At the DFT-PBEsol level, NiCr2O4 (Fd-3m) (-0.75% uniaxial strain along [001]) shows an atomic volume of 9.9 Å^3/atom. In experiments on unstrained NiCr2O4 (Fd-3m), the volume is 10.24 Å³/atom (302 K, diffraction).
At the DFT-PBE level, ordered Si0.875Ge0.125 (P-43m) (on the lattice of SnSi7) shows a GH of 57.27 GPa, an aggregate Young's modulus Y (VRH) of 132.4 GPa, a C11 of 124.9 GPa, a C12 of 33.85 GPa and a C44 of 66.76 GPa.
At the PBE+D4 level, BaAg2Se2 (I4/mmm) (+2% biaxial strain in the (001) plane) shows a calculated band gap of 0.49 eV.
According to MACE-MPA-0 (machine-learned potential), HfZrSi2O8 (I-4m2) (at 6 GPa) has an atomic volume of 10.9 Å^3/atom.
At the DFT-PBE level, MnFePt2 (I-4m2) (-1% uniaxial strain along [001]) shows a mean strain normal to the load axis of 0.324 %.
According to PET-OMat-S (machine-learned potential), PdPt (P4/mmm) (on the lattice of PdNi) (remark: without LO-TO splitting) has a highest optical phonon frequency at Γ of 295 cm^-1.
At the PET-OMat-S (machine-learned potential) level, Au (I4/mmm) (remark: doubtful: it relaxed to a cell whose proportions differ from the given one's by over 8%) shows an atomic volume of 18.0 Å^3/atom. When Au (Fm-3m) is measured, the volume is 16.88 Å³/atom (293 K, diffraction).
At the DFT-r2SCAN level, NbV4Si3 (I4/mcm) (+3.6% biaxial strain in the (001) plane, other dimensions held) shows a nearest-neighbor distance averaged over all atoms of 2.525 Å, a smallest first-neighbour distance of vanadium of 2.563 Å and a maximum distance from V to its first-shell neighbors of 3.206 Å.
According to DFT-PBE, MgAl2N2 (R-3m) has an electron effective mass of 0.32 m0.
According to DFT (LDA), ScHF2 (P4/mmm) (remark: without LO-TO splitting) has a highest optical phonon frequency at Γ of 1483 cm^-1.
According to DFT-PBE, KCa4AsO3 (P-6m2) has an electron effective mass of 0.38 m0.
At the DFT-HSE06 level, ordered In0.5Ga0.5P (P3m1) shows a calculated band gap of 1.46 eV. Experiment gives In0.5Ga0.5P (alloy, F-43m) a band gap of 1.85 eV (direct).
At the rev-vdW-DF2 level, PbSi3C3Sn (P3m1) (+1.6% biaxial strain in the (0001) plane) shows an atomic volume of 15.7 Å^3/atom.
At the PBE+U level, ordered CuTa0.5Nb0.5O3 (R3) (remark: doubtful) shows a directionally averaged hole effective mass (harmonic mean) of 2.572 m0.
According to DFT-PBE, V4MoN5 (R-3m) (remark: doubtful) has a N(E) within ~0.2 eV of EF of 0.847 states/eV per atom.
At the PBE+D3(BJ) level, ordered W0.25Mo0.75Se0.75S0.75Te0.5 (Pm) (+4.5% biaxial strain in the (001) plane) shows an atomic volume of 21.4 Å^3/atom.
At the MACE-MPA-0 (machine-learned potential) level, HfTiTaN3 (P-3m1) (P-3m1 order with 33% unlike pairs) shows a bulk modulus B0 of 279 GPa.
According to DFT (LDA), YTaO4 (P-4m2) has an atomic volume of 11.0 Å^3/atom. In the lab, YTaO4 (P2/c) shows a volume of 12.21 Å³/atom (diffraction).
At the PBE+D3(BJ) level, Ge3S2Se4 (P3m1) (on the lattice of Sn3S2Se4) shows a nearest-neighbor distance averaged over all atoms of 2.598 Å and a ⟨d⟩ from the Ge site to its 6 NNs of 2.605 Å.
According to DFT-PBE, ZrCr3N4 (R-3m) (remark: doubtful) has a net magnetic moment μ of 0.97 μ_B/atom.
At the DFT-PBE level, HfSi3O8 (Immm) shows a ρ_calc of 5.812 g/cm³, a nearest-neighbor distance averaged over all atoms of 1.818 Å, an a of 5.728 Å, a unit-cell parameter b of 6.096 Å, a lattice parameter c of 6.394 Å and a ⟨d⟩ from the Hf site to its 6 NNs of 2.034 Å.
At the DFT (LDA) level, ZnN4H8Br2 (C2/m) (+2% biaxial strain in the (001) plane, other dimensions held) (remark: doubtful) shows a directionally averaged hole effective mass (harmonic mean) of 1.403 m0.
At the r²SCAN+D3(BJ) level, InGa3Se4 (Cm) (+1.6% biaxial strain in the (100) plane) shows a directionally averaged hole effective mass (harmonic mean) of 0.236 m0, an E_strain of 4.265 meV/atom and a mean biaxial stress (tension positive) of 1.679 GPa.
According to DFT-HSE06, TiPtSi (F-43m) has a calculated band gap of 1.72 eV.
According to DFT-PBE, LaCo2Ge2 (I4/mmm) has a calculated band gap of 0.00 eV.
At the PET-OMat-S (machine-learned potential) level, TiNbSi4 (Amm2) (-3% uniaxial strain along [001]) shows an atomic volume of 14.5 Å^3/atom.
According to PET-OMat-S (machine-learned potential), ordered PtGe0.5Si0.5 (P21/m) (remark: without LO-TO splitting) has a highest optical phonon frequency at Γ of 375 cm^-1.
According to DFT-PBE, ordered Hf0.5Ti0.5O2 (Pc) (+3.6% uniaxial strain along [010]) has an E_strain of 6.895 meV/atom.
According to MACE-MPA-0 (machine-learned potential), InBNP (P3m1) has an atomic volume of 14.2 Å^3/atom.
At the rev-vdW-DF2 level, PbAl2Te4 (I422) shows a calculated minimum direct band gap of 0.870 eV.
According to DFT-r2SCAN, AlB2-type TiB2 has a N(E) within ~0.2 eV of EF of 0.125 states/eV per atom.
At the RPBE level, Mn2OSe (P-4m2) shows a maximum site-projected spin moment of 3.982 μB.